At the optB88-vdW level, chalcopyrite CdSnAs₂ in I4̄2d shows a longitudinal sound speed of 3.80 km s⁻¹, a speed of sound (shear) of 2.01 km s⁻¹ and a Debye temperature (ΘD) of 216 K. As measured, it has a transverse speed of sound of 2.06 km/s and a Debye temperature of 234 K (from lattice thermal conductivity and specific heat near 4 K).
At the vdW-DF3-opt2 level, α-Ti₃AlC₂ shows a longitudinal sound speed of 8.88 km s⁻¹, a speed of sound (shear) of 5.53 km s⁻¹ and a Debye temperature (ΘD) of 779 K. Measurements on it find a longitudinal speed of sound of 8.88 km/s (312 MAX phase), a transverse speed of sound of 5.44 km/s (polycrystal, ultrasonic pulse-echo) and a Debye temperature of 760 K (from elastic constants, elastic measurements).
According to DFT-PBE, FeGa₃ in P4₂/mnm has a longitudinal sound speed of 5.31 km s⁻¹, a speed of sound (shear) of 3.12 km s⁻¹ and a Debye temperature (ΘD) of 406 K. In experiments on it, the Debye temperature is 382 K (single crystal, calorimetric, T^3 term of heat capacity below 3 K).
According to r2SCAN+D4, beta-FeSe in P4/nmm has a longitudinal sound speed of 3.06 km s⁻¹, a speed of sound (shear) of 1.83 km s⁻¹ and a Debye temperature (ΘD) of 205 K. In experiments on it, the Debye temperature is 223 K (in the orthorhombic phase below about 90 K, from the low-temperature heat capacity, on a single crystal).
At the AM05 level, Al shows a longitudinal sound speed of 7.01 km s⁻¹, a speed of sound (shear) of 3.65 km s⁻¹ and a Debye temperature (ΘD) of 480 K. Measurements on it find a longitudinal speed of sound of 6.32 km/s (at 5 MHz), a transverse speed of sound of 3.04 km/s (298 K) and a Debye temperature of 390 K (fcc, calorimetric).
According to BEEF-vdW, Sr in Fm3̄m has a longitudinal sound speed of 2.61 km s⁻¹, a speed of sound (shear) of 1.50 km s⁻¹ and a Debye temperature (ΘD) of 123 K. When Sr (Fm-3m) is measured, the longitudinal speed of sound is 2.7 km/s, the transverse speed of sound is 1520 m/s and the Debye temperature is 147 K (fcc).
At the optB86b-vdW level, paraguanajuatite (Bi₂Se₃) shows a longitudinal sound speed of 2.90 km s⁻¹, a speed of sound (shear) of 1.69 km s⁻¹ and a Debye temperature (ΘD) of 175 K. Experiment gives it a Debye temperature of 182 K.
According to DFT-PBE, Y₃Ga₅O₁₂ in Ia3̄d has a longitudinal sound speed of 6.81 km s⁻¹, a speed of sound (shear) of 3.78 km s⁻¹ and a Debye temperature (ΘD) of 547 K. In the lab, it shows a Debye temperature of 584 K (garnet, single crystal, from elastic constants, from measured elastic constants, Brillouin scattering).
At the RPBE level, AlAs shows a longitudinal sound speed of 5.75 km s⁻¹, a speed of sound (shear) of 3.36 km s⁻¹ and a Debye temperature (ΘD) of 381 K. When AlAs (F-43m) is measured, the longitudinal speed of sound is 5.7 km/s (approximate, derived from GaAs/AlAs superlattice line frequencies with elastic model, along growth axis, Raman folded acoustic phonons) and the Debye temperature is 417 K (sphalerite).
At the r2SCAN+D3 level, Pd in Fm-3m shows a longitudinal sound speed of 4.83 km s⁻¹, a speed of sound (shear) of 2.29 km s⁻¹ and a Debye temperature (ΘD) of 310 K. In experiments on Pd (Fm-3m), the longitudinal speed of sound is 4.57 km/s (ultrasonic), the transverse speed of sound is 1900 m/s, or 1.9 km/s (fcc) and the Debye temperature is 283 K (calorimetric, low-temperature specific heat).
According to vdW-DF-cx, fct FePt has a longitudinal sound speed of 4.90 km s⁻¹, a speed of sound (shear) of 2.67 km s⁻¹ and a Debye temperature (ΘD) of 370 K. When FePt (L1_0, P4/mmm) is measured, the Debye temperature is 340 K (correlated Debye model).
At the r2SCAN+U level, alpha-Co₂SiO₄ shows a longitudinal sound speed of 7.09 km s⁻¹, a speed of sound (shear) of 3.71 km s⁻¹ and a Debye temperature (ΘD) of 560 K. When it is measured, the longitudinal speed of sound is 7.004 km/s (olivine, single crystal, 298 K, Hill average of single-crystal constants, resonance), the transverse speed of sound is 3.621 km/s (300 K, isotropic average from elastic moduli) and the Debye temperature is 551 K (olivine, 298 K, from elastic constants, from Hill average of measured single-crystal elastic constants, resonance).
According to rVV10, hexagonal ReB₂ has a longitudinal sound speed of 7.46 km s⁻¹, a speed of sound (shear) of 4.67 km s⁻¹ and a Debye temperature (ΘD) of 723 K. Measurements on ReB2 (P63/mmc) find a Debye temperature of 738 K (polycrystal, 300 K, from elastic constants, resonant ultrasound spectroscopy).
At the revPBE+D3 level, CrB-type NbB shows a longitudinal sound speed of 8.66 km s⁻¹, a speed of sound (shear) of 5.37 km s⁻¹ and a Debye temperature (ΘD) of 792 K. Experiment gives NbB (Cmcm) a Debye temperature of 566 K (calorimetric, traces of Nb3B2, low-temperature specific heat).
According to revPBE, Y2Fe14B in P42/mnm has a longitudinal sound speed of 5.73 km s⁻¹, a speed of sound (shear) of 3.18 km s⁻¹ and a Debye temperature (ΘD) of 441 K. Experimentally, Y2Fe14B (P42/mnm) has a Debye temperature of 429 K (298 K).
According to r2SCAN+D4, chalcopyrite CuGaSe2 in I-42d has a longitudinal sound speed of 4.54 km s⁻¹, a speed of sound (shear) of 2.40 km s⁻¹ and a Debye temperature (ΘD) of 284 K. Experiment gives CuGaSe2 (I-42d) a Debye temperature of 275 K (chalcopyrite).